First-principles data

BaSr3Mg2As4 (Cm) | HSE06 | formation energy from the elements -1.2 eV per atom
Ag₅Cd (No. 216) | HSE06 | formation energy from the elements 0.1 eV per atom
ordered Ba₁.₅Sr₀.₅N₂Br (No. 1) | r²SCAN-L | formation energy from the elements -1.3 eV per atom
Cd₃Hg₃Se₂Te₄ (No. 21) | PBEsol | formation energy from the elements -0.3 eV per atom
ordered Rb₀.₅K₀.₅Se₀.₅S₀.₅ (No. 156) | r²SCAN | formation energy from the elements -1.1 eV per atom
Nb₄Ta₃ (No. 139) | PBEsol | formation energy from the elements 0.0 eV per atom
ordered Mg₀.₅Cd₀.₅HOCl (No. 156) | rev-vdW-DF2 | formation energy from the elements -1.6 eV per atom
AlHgPSe (No. 160) | WC | formation energy from the elements -0.4 eV per atom
HfZr2Ir6Pt3 (C2/m) | optB88-vdW | formation energy from the elements -0.9 eV per atom
strontium dicarbide (No. 136) | r²SCAN+rVV10 | formation energy from the elements -0.1 eV per atom; vs observed: SrC2 (I4/mmm): formation enthalpy = -18 kcal/mol (298 K)
CGe₂SiSn₄ (No. 38) | PET-MAD-S 1.6 (machine-learned potential) | formation energy from the elements 0.4 eV per atom
La3AsS2 (Immm) | HSE06 | formation energy from the elements -2.2 eV per atom
Ta₂TiW₂ (No. 12) | r²SCAN | formation energy from the elements 0.0 eV per atom
AlTa₂Zn (No. 38) | PBEsol | formation energy from the elements -0.1 eV per atom
CaNZn (No. 131) | SevenNet-l3i5 (machine-learned potential) | formation energy from the elements -0.5 eV per atom
BBr₂KMgO₃Zn (No. 146) | mBEEF | formation energy from the elements -2.3 eV per atom
CuZnCl3 (Cmc21) | rVV10 | formation energy from the elements -1.0 eV per atom
S₂SeZn₃ (No. 115) | PET-OMat-S (machine-learned potential) | formation energy from the elements -0.8 eV per atom
NNbTi (No. 157) | MACE-MPA-0 (machine-learned potential) | formation energy from the elements -1.1 eV per atom
AsRuTa (No. 216) | RPA@r²SCAN | formation energy from the elements -0.5 eV per atom
primitive-mixed CuAu copper zinc tin sulfide | PBEsol | formation energy from the elements -0.5 eV per atom; vs observed: Cu2ZnSnS4 (I-4): formation enthalpy = -467.6 kJ/mol, or -0.6058 eV/atom
AuCuTe₂ (No. 156) | OFR2 | formation energy from the elements 0.0 eV per atom
Li3PSe4 (Pmn21) | r²SCAN | formation energy from the elements -0.9 eV per atom
BaIrO₆Rh (No. 149) | HSE06 | formation energy from the elements -1.2 eV per atom